Task: estimate the r²SCAN result for SrY2F8 [C2/m] (-1.5% uniaxial strain along [001]).
Answer: V/N 13.1 Å³/atom

Task: estimate the GGA-PBEsol result for Zr3AuN [Pm-3m, #221].
Answer: V/N 17.2 Å³/atom

Q: What does r²SCAN give for Zr3Ti3SiAs2 [P-62m]?
A: The V/N is 17.6 Å³/atom.

Task: estimate the r²SCAN result for Ba2MnO3 [Immm].
Answer: V/N 17.2 Å³/atom
As measured, Ba2MnO3 (Cc) has a volume of 17.88 Å³/atom (diffraction).